First-principles data

Task: estimate the DFT (PBEsol) result for antiperovskite La3InO in Pm-3m.
Answer: V/N 25.2 Å^3/atom

Task: estimate the PET-MAD-S 1.6 (machine-learned potential) result for HfTiMo2Si4 in Pm (remark: doubtful: it relaxed to a cell whose proportions differ from the given one's by over 8%).
Answer: V/N 14.8 Å^3/atom

Q: What does PET-OMat-S (machine-learned potential) give for trigonal CsGaHSb in P3m1?
A: The V/N is 29.7 Å^3/atom.

Q: What does hybrid DFT (HSE06) give for trigonal C2In2WZr3 in P3m1?
A: The V/N is 17.1 Å^3/atom.

Task: estimate the WC result for monoclinic O8Pt3Sn in C2/m.
Answer: V/N 11.1 Å^3/atom

Q: What does hybrid DFT (HSE06) give for trigonal InO3Si in P-31m?
A: The V/N is 13.5 Å^3/atom.

Task: estimate the DFT (LDA) result for orthorhombic GeTe2 in Pbcn.
Answer: V/N 28.0 Å^3/atom

Q: What does DFT (r2SCAN) give for CsAgPo in P4/nmm?
A: The V/N is 38.6 Å^3/atom.

Q: What does DFT (r2SCAN) give for monoclinic AgAuBa2Sb2 in Pc?
A: The V/N is 31.7 Å^3/atom.

Task: estimate the r2SCAN-L result for cubic GePdTe in F-43m.
Answer: V/N 22.5 Å^3/atom

Task: estimate the DFT (PBEsol) result for rhombohedral BaMg2O8P2 in R-3.
Answer: V/N 12.0 Å^3/atom

Task: estimate the LAK result for cubic Ru2SiV in Fm-3m (pressurized to 2.5 GPa) (remark: not the ground state).
Answer: V/N 13.1 Å^3/atom

Q: What does rSCAN give for half-Heusler CoSbTi (-3% [110] uniaxial strain)?
A: The V/N is 16.5 Å^3/atom.

Q: What does hybrid DFT (HSE06) give for cubic K2O6SnTa in Fm-3m?
A: The V/N is 13.1 Å^3/atom.

Q: What does r2SCAN+SOC give for rhombohedral F6GaRh in R-3?
A: The V/N is 11.6 Å^3/atom.

Task: estimate the rVV10 result for monoclinic GeS2Se2Sn in Pm.
Answer: V/N 23.7 Å^3/atom

Q: What does AM05 give for cubic AlBe4Ir in F-43m?
A: The V/N is 9.4 Å^3/atom.

Task: estimate the DFT (PBEsol) result for orthorhombic BaCO3 in Imm2.
Answer: V/N 15.9 Å^3/atom
Experimentally, BaCO3 (Pnma) has a volume of 15.23 Å³/atom (diffraction).

Task: estimate the PET-OMAD-S+D3(BJ) (machine-learned potential) result for orthorhombic Cl3Cs2Tl in Immm (+0.75% isotropic strain within the (001) plane).
Answer: V/N 35.9 Å^3/atom

Task: estimate the hybrid DFT (HSE06) result for tetragonal CuFeN in P4/nmm (pressurized to 12 GPa).
Answer: V/N 10.1 Å^3/atom

Q: What does r2SCAN+rVV10 give for RhCu7 in Fm-3m?
A: The V/N is 11.7 Å^3/atom.

Task: estimate the PET-OMAD-S (machine-learned potential) result for trigonal Al2GaPSb2 in P3m1 (+1.2% isotropic strain within the (0001) plane).
Answer: V/N 26.5 Å^3/atom

Task: estimate the SOGGA result for K2RbPS4 in I-42m.
Answer: V/N 30.4 Å^3/atom

Q: What does BEEF-vdW give for tetragonal ordered Sn0.125Ge0.875 in I-42m?
A: The V/N is 25.8 Å^3/atom.